First-principles data

DFT (r2SCAN) predicts that W2VB4 (Immm) has a V/N of 9 Å3/atom. r2SCAN+D3(BJ)-ATM gives ordered Hg0.25Mg0.75Se0.75Te0.25 (P3m1) (-2.4% (11-20) biaxial strain) a V/N of 28 Å3/atom. DFT-PBEsol gives In5Ga2N7 (R3m) a V/N of 14 Å3/atom. hybrid DFT (HSE06) predicts that stannic selenide (SnSe2) (Fd-3m) has a V/N of 27 Å3/atom. Experiment gives SnSe2 (P-3m1) a volume of 25.74 Å³/atom (diffraction). AM05 predicts that RbIr2As2 (I4/mmm) has a V/N of 22 Å3/atom. HSE06+D3 gives Li2TeIBr5 (Cm) ([100] axis strained uniaxially by +1%) a V/N of 30 Å3/atom. PET-OMat-S (machine-learned potential) predicts that AgAlO2 (Pna21) (+3% uniaxial strain along [001]) has a V/N of 13 Å3/atom. As measured, unstrained AgAlO2 (Pna21) has a volume of 12.73 Å³/atom (diffraction). HISS predicts that Ni2Al (Cmc2_1) has a V/N of 12 Å3/atom. BLYP predicts that Mg2PN3 (Cmc2_1) has a V/N of 11 Å3/atom. In the lab, Mg2PN3 (Cmc21) shows a volume of 10.87 Å³/atom (diffraction). MS-B86bl predicts that MoNi2Cu (P4/mmm) has a V/N of 12 Å3/atom. r2SCAN+D3(BJ) predicts that Cs2CdCl2Br2 (I4/mmm) has a V/N of 35 Å3/atom. PET-MAD-S 1.6+D3(BJ) (machine-learned potential) predicts that nitrogen(IV) oxide (NO2) (Im-3) has a V/N of 13 Å3/atom. Measurements on NO2 (Im-3) find a volume of 12.94 Å³/atom (100 K, diffraction).